First-principles data

[r2SCAN meta-GGA] La2CoCuGa6 [P4mm]: calculated bandgap energy = 0.00 eV
[HSE06 hybrid DFT] LuAgTe2 [R3m]: calculated bandgap energy = 1.35 eV
[HSE06 hybrid DFT] MgBe2N2 [P-3m1, No. 164]: calculated bandgap energy = 5.41 eV
[r2SCAN meta-GGA] NaMgAlH6 [R3, No. 146]: calculated bandgap energy = 2.69 eV
[r2SCAN+U] KNi2MnO6 [R-3]: calculated bandgap energy = 0.88 eV
[HSE06 hybrid DFT] vacancy-ordered double perovskite Rb2TeCl6 [Fm-3m]: calculated bandgap energy = 3.17 eV [expt.: optical gap = 2.38 eV (300 K, diffuse reflectance)]
[r2SCAN meta-GGA] BaPb2Tm6S12 [P-6] (remark: 4f levels left out): calculated bandgap energy = 2.07 eV
[DFT (PBE)] AcTc4Si2 [Cmmm]: calculated bandgap energy = 0.00 eV